Computed values

[PBEsol] Mg2Ti3SnO10 (space group Cm) (remark: doubtful): direction-averaged hole mass mh (harmonic mean) = 1.158 m_0
[PBE] Cs2PtCl6 (space group Fm-3m, #225), neutral interstitial Li atom, supercell of 36 atoms: largest displacement of a host atom = 0.487 angstrom
[revPBE] Si3C, (11-20)-cut slab, thickness t ≈ 8 Å: density of states N(E) averaged over approximately EF ± 0.2 eV = 0.284 states/eV per atom
[PBEsol] rutile-type MgF2 (100), 11.7 Å slab: ionization potential (IP) = 9.52 eV
[PBEsol] MoB (space group I41/amd, #141): enthalpy of formation = -0.57 eV/atom [lab value: formation enthalpy = -104 kJ/mol, or -0.538 eV per atom (at 298 K)]
[r2SCAN] VPtSi (space group F-43m), Al substituting for Si, 25% Al (remark: doubtful): density of states N(E) averaged over approximately EF ± 0.4 eV = 0.575 states/eV per atom, near-EF spin polarization = 54.01 %, net spin magnetisation per cell = 1.3 Bohr magnetons, largest local spin magnetic moment μ_spin = 1.636 Bohr magnetons
[PET-OMat-S (machine-learned potential)] Ti4CN3 (space group P4/mmm, #123): enthalpy of formation = -1.58 eV/atom
[PBE] GaP: V/N = 20.8 Å3/atom [lab value: volume = 20.24 Å³/atom (diffraction)]
[PBEsol] MgIr2Si (space group Fm-3m): theoretical band-gap energy = 0.00 eV
[PBEsol] TiMo3N2 (space group Imm2), (010) surface, 4.2 Å film: γ_surf = 2.13 J m-2
[PET-OMAD-S (machine-learned potential)] ordered Si2.5Ge1.5C (100) (space group I-4m2, #119), 7.1 Å slab: γ_surf = 1.10 J m-2
[PBEsol] ordered PbS0.5Se0.5 (11-20) (space group R-3m, #166), 4.2 Å slab: theoretical band-gap energy = 1.64 eV [lab value: bulk PbS0.5Se0.5 (alloy, Fm-3m): band gap = 0.33 eV (300 K)]
[PBE] monoclinic Fe3Se4: net spin moment = 0.65 μB per atom [lab value: saturation moment per atom = 0.1286 μB (powder, experimental value quoted from Lambert-Andron 1969)]
[PBE] PtPdNi2 (space group Pmmm, #47), neutral interstitial H atom, supercell of 32 atoms: largest displacement of a host atom = 0.059 angstrom
[PBEsol] PdGa5 (space group I4/mcm, #140), neutral missing Pd atom, Pd-rich case, periodic cell with 24 atoms: defect formation enthalpy ΔHf = 2.07 eV
[BLYP] LaRu2Si2 (space group I4/mmm, #139): theoretical band-gap energy = 0.00 eV [lab value: band gap = 0 eV (ThCr2Si2 type, a metal, no gap)]